NbMoRu (space group P4/nmm, tetragonal)
functional: PBEsol
bulk modulus K: 247 GPa

Al2Se2Te (space group I41md)
functional: HSE06
computed direct gap E_g,dir: 3.455 eV

Y2CN2O2 (space group P-3m1, trigonal), fixed Lu2CN2O2 cell
functional: LDA
one-third of the trace of the high-frequency dielectric tensor: 4.178
n_∞ (orientational average): 2.044
extraordinary minus ordinary refractive index: 0.306

WSi3C4 (space group Amm2, orthorhombic)
functional: MACE-MPA-0 (machine-learned potential)
minimum optical phonon frequency ω_min at the Γ point (imaginary modes negative): 145.4 cm-1

ordered ZnGa0.5Al0.5 (space group C2/m, monoclinic), external pressure of 12 GPa
functional: r2SCAN
length of lattice vector a: 8.941 Å
lattice parameter b: 2.708 Å
c-axis length: 4.645 Å
volumetric mass density: 6.816 g cm⁻³
average nearest-neighbor distance: 2.671 Å
shortest Al–X distance (X in the first shell): 2.681 Å

GaAl3As3Sb (space group P3m1, trigonal), (0001) plane strained biaxially by +2.4%
functional: B1WC
volume per atom: 24.9 Å^3/atom

TiPd7 (space group Fm-3m), +3% biaxial strain in the (001) plane, other dimensions held
functional: PET-OMat-S (machine-learned potential)
remark: without LO-TO splitting
highest Γ-point phonon frequency: 189 cm-1

Ti2W2Co2CuPt (space group Fmmm, orthorhombic)
functional: rev-vdW-DF2
E_form: -0.14 eV per atom

Rb2Fe3IrAs4 (space group C222, orthorhombic)
functional: r2SCAN
remark: doubtful
mean Fe–neighbor distance (4 nearest neighbors): 2.411 Å

NbIr5 (space group Cmmm, orthorhombic)
functional: PBEsol
computed electronic band gap: 0.00 eV

potassium fluoroselenite (space group P2_1/m, monoclinic)
functional: HSE06
computed direct gap E_g,dir: 5.213 eV

Y2AlN3 (space group Immm, orthorhombic), biaxially strained by +2.4% in the (010) plane, cell otherwise fixed
functional: PBEsol
remark: doubtful
one-third of the trace of the high-frequency dielectric tensor: 9.135
n_∞ (orientational average): 3.022

YCuSe2 (space group R-3m, rhombohedral)
functional: SCAN
computed direct gap E_g,dir: 2.467 eV

AlSeF (space group C2/m, monoclinic)
functional: SevenNet-l3i5+D3(BJ) (machine-learned potential)
minimum optical phonon frequency ω_min at the Γ point (imaginary modes negative): -171.8 cm-1

Na2LiInBrCl5 (space group P1)
functional: r2SCAN
static relative permittivity: 6.4

Sr2ScNbO6 (space group Fm-3m, cubic), fixed Sr2AlNbO6 cell
functional: r2SCAN
remark: without LO-TO splitting
highest Γ-point phonon frequency: 1006 cm-1

Ti3InGa2 (space group P4/mmm, tetragonal)
functional: vdW-DF3-opt1
electronic density of states near the Fermi level (within about 0.2 eV): 0.753 states/eV per atom

HfZrO4 (space group I-4m2), +0.75% biaxial strain in the (001) plane
functional: vdW-DF-C09
computed direct gap E_g,dir: 4.091 eV

Hf2InN (space group P63/mmc), +1% biaxial strain in the (11-20) plane
functional: MS-B86bl
computed electronic band gap: 0.00 eV

SbScO3 (space group R3m, rhombohedral)
functional: MACE-MPA-0 (machine-learned potential)
volume per atom: 15.4 Å^3/atom

cubic BaFeO3 (space group Pm-3m, cubic), (111) plane strained biaxially by -1.2%
functional: r2SCAN-L
electronic density of states near the Fermi level (within about 0.2 eV): 0.228 states/eV per atom
spin polarisation near the Fermi level: -15.65 %
largest local magnetic moment (spin contribution): 2.915 μ_B
strain energy: 4.066 meV per atom
mean in-plane normal stress in the tension-positive convention: -4.268 GPa

GaAl2As3 (space group C222, orthorhombic)
functional: LDA
E_form: -0.44 eV per atom

silicon carbide (space group P4_2/mnm, tetragonal), -3% uniaxial deformation along [100], cell otherwise fixed
functional: TASK
computed electronic band gap: 2.87 eV
lab value: unstrained SiC (4H polytype, P63mc): band gap 3.26 eV

Ca4Zn2SbAsBi2 (space group Cm, monoclinic)
functional: PET-OMAD-S (machine-learned potential)
E_form: -0.78 eV per atom

Sr6Ir3Zn2Cd (space group Cm, monoclinic)
functional: MACE-MPA-0 (machine-learned potential)
E_form: -0.26 eV per atom

Ta5Cr (space group P-3m1, trigonal)
functional: HSE03
volume per atom: 17.1 Å^3/atom

Al5P4As (space group I-4m2), at 4 GPa
functional: PET-OMat-S (machine-learned potential)
volume per atom: 20.4 Å^3/atom

ScSnSbTe4 (space group R3m), +1% uniaxial strain along [0001]
functional: r2SCAN+rVV10
strain energy: 0.414 meV per atom
uniaxial normal stress (compression negative): 0.414 GPa

Zr4AsO2S (space group P-6m2, hexagonal)
functional: MACE-MPA-0 (machine-learned potential)
minimum optical phonon frequency ω_min at the Γ point (imaginary modes negative): 82.46 cm-1

TaNbGe (space group Fmmm), +2% uniaxial strain along [001]
functional: r2SCAN
maximum distance from Ta to its first-shell neighbors: 3.362 Å
⟨ε_⊥⟩: -0.579 %

TiNb2Ru5Al2 (space group P4/mmm, tetragonal)
functional: LDA
volume per atom: 14.1 Å^3/atom

coesite (silica), (010) plane strained biaxially by -1%
functional: r2SCAN
static relative permittivity: 5.1
lab value: unstrained SiO2 (amorphous): static permittivity 3.78 (298 K)